Calculated properties

tetragonal Mg2HfZrO6 in No. 123; SevenNet-l3i5+D3(BJ) (machine-learned potential) (remark: without LO-TO splitting); ω_max(Γ) 849 1/cm
AlB2-type TiB2 in No. 191; r2SCAN (remark: without LO-TO splitting); ω_max(Γ) 893 1/cm
YScAl2N4 in P2/m, -0.5% biaxial strain in the (001) plane; LDA (remark: without LO-TO splitting); ω_max(Γ) 699 1/cm
ordered W0.5Mo0.5S2, ultrathin sheet, in-plane uniaxial ε = +3%, ⊥ shortest lattice translation, other dimensions kept constant; PET-OMat-S (machine-learned potential) (remark: without LO-TO splitting); ω_max(Γ) 440 1/cm
monoclinic YSc3GaN5 in No. 8; PET-OMat-S (machine-learned potential) (remark: without LO-TO splitting); ω_max(Γ) 605 1/cm
fluorite-type NiSi2, -3% [110] uniaxial strain, lateral dimensions fixed; PBEsol (remark: without LO-TO splitting); ω_max(Γ) 364 1/cm
Sr2TiNbO6 in P4/mmm; SevenNet-l3i5 (machine-learned potential) (remark: without LO-TO splitting); ω_max(Γ) 596 1/cm
tetragonal Ba2GaTaO6 in No. 123; r2SCAN (remark: without LO-TO splitting); ω_max(Γ) 707 1/cm
tetragonal SrPbZrNbO6 in No. 82; MACE-MPA-0 (machine-learned potential) (remark: without LO-TO splitting); ω_max(Γ) 635 1/cm
hexagonal KI in No. 194, at 3 GPa; PBE+D3(BJ) (remark: without LO-TO splitting); ω_max(Γ) 177 1/cm; vs observed: KI (Fm-3m): highest zone-centre phonon 101 cm⁻¹ (film, far-infrared transmission)
orthorhombic ordered Sn0.25Si0.75 in No. 42, biaxial ε∥ = -1.5%, (010) plane; SevenNet-l3i5 (machine-learned potential) (remark: without LO-TO splitting); ω_max(Γ) 457 1/cm
tetragonal Bi4As in No. 139; PBE (remark: without LO-TO splitting); ω_max(Γ) 84 1/cm
orthorhombic ordered Nb0.5Ta0.5W in No. 35; PET-OMat-S (machine-learned potential) (remark: without LO-TO splitting); ω_max(Γ) 202 1/cm
tetragonal ordered Si2.5Ge0.5C2 in No. 82; rev-vdW-DF2 (remark: without LO-TO splitting); ω_max(Γ) 751 1/cm
marcasite-type RuSb2, ε_biax = +2% in the (001) plane, all other strains zero; r2SCAN (remark: without LO-TO splitting); ω_max(Γ) 221 1/cm
Ge3Si3N8 in P-6, +0.5% biaxial strain in the (0001) plane; PBE (remark: without LO-TO splitting); ω_max(Γ) 949 1/cm